DFT results

orthorhombic Ta3Pt (Cmmm, #65), at 8 GPa by DFT-HSE06 => electronic density of states near the Fermi level (within about 0.2 eV) 0.749 states/eV per atom, Fermi-surface average of v_F 4.597 10⁵ m/s
monoclinic W2O5 (C2/c, #15), -1% biaxial strain in the (001) plane by DFT-r2SCAN => atomic volume 11.6 Å³/atom
Pd5AuP (P4/mmm) by DFT-PBEsol (remark: without LO-TO splitting) => highest Γ-point phonon frequency 338 cm⁻¹
monoclinic WPt3Se8 (C2/m, #12) by DFT-HSE06 => calculated band gap 0.00 eV
orthorhombic Cd3SSeTe (Imm2, #44) by DFT-PBEsol => E_form -0.41 eV/atom
cubic MnF3 (Pm-3m, #221), spins alternating (111) planes by DFT-PBEsol => electronic density of states near the Fermi level (within about 0.4 eV) 0.547 states/eV per atom, maximum spin magnetic moment on a single atom 3.355 Bohr magnetons, E − E_FM (FM-initialized reference) 366.3 meV per Mn atom; vs measured: MnF3 (monoclinic, C2/c): ordered moment = 4 μB (for Mn, 4.2 K)
orthorhombic ScNi2Ga (Cmcm, #63) by DFT-PBEsol (remark: without LO-TO splitting) => highest Γ-point phonon frequency 303 cm⁻¹
tetragonal Ba5AuZn4 (P4/mmm, #123), +0.75% uniaxial strain along [100] by r2SCAN+rVV10+SOC => electronic density of states near the Fermi level (within about 0.2 eV) 0.853 states/eV per atom
Fe3Al (Fm-3m), +1.5% uniaxial strain along [110], other dimensions held by DFT (LDA) => calculated band gap 0.00 eV; vs measured: unstrained Fe3Al (Fm-3m): band gap = 0 eV (metallic, no gap)
TiCo3 (Fm-3m) by DFT-r2SCAN => E_form -0.18 eV/atom
Au3Mg (I4/mmm) by DFT-r2SCAN => atomic volume 17.3 Å³/atom; vs measured: Au3Mg (Cmcm): volume = 16.92 Å³/atom (diffraction)
monoclinic MnFe5CoGe (P2/m, #10), +3% biaxial strain in the (100) plane by BEEF-vdW => net magnetic moment μ 2.02 Bohr magnetons per atom